crystal  symmetry  system  method  result  measured
rock-salt HfN  Fm-3m  -  DFT-LDA  mean atomic volume 11.2 Å³ per atom  volume 11.53 Å³/atom (diffraction)
tetragonal Au2CdF8  P4/mcc  -  r2SCAN meta-GGA  modulus of rigidity 20 GPa; E-modulus 47 GPa  -
monoclinic ordered TiGe0.25Si0.75  P2_1/m  (012) facet, slab: large  r2SCAN meta-GGA  E_ad of O using r²SCAN -1.831 eV  -
TbMn2Ge2  I4/mmm  neutral Mn vacancy, Mn-rich  r2SCAN meta-GGA  defect formation energy 1.14 eV  -